Calculated properties

## 3R-silver gallium oxide
PET-OMAD-S+D3(BJ) (machine-learned potential) results
atomic volume: 11.7 Å³ per atom
lab value: AgGaO2 (Pna21): volume = 13.59 Å³/atom (293 K, diffraction)

## tetragonal AgHg2GaS4 (I-42m), biaxially strained by +2% in the (001) plane
PET-OMat-S (machine-learned potential) results
atomic volume: 24.7 Å³ per atom

## tetragonal K2TeCl4 (I4/mmm)
WC results
atomic volume: 30.5 Å³ per atom

## orthorhombic B3As2Sb (Imm2)
HSE06 results
remark: doubtful: it includes the strain energy of another functional's geometry
formation energy: 0.06 eV/atom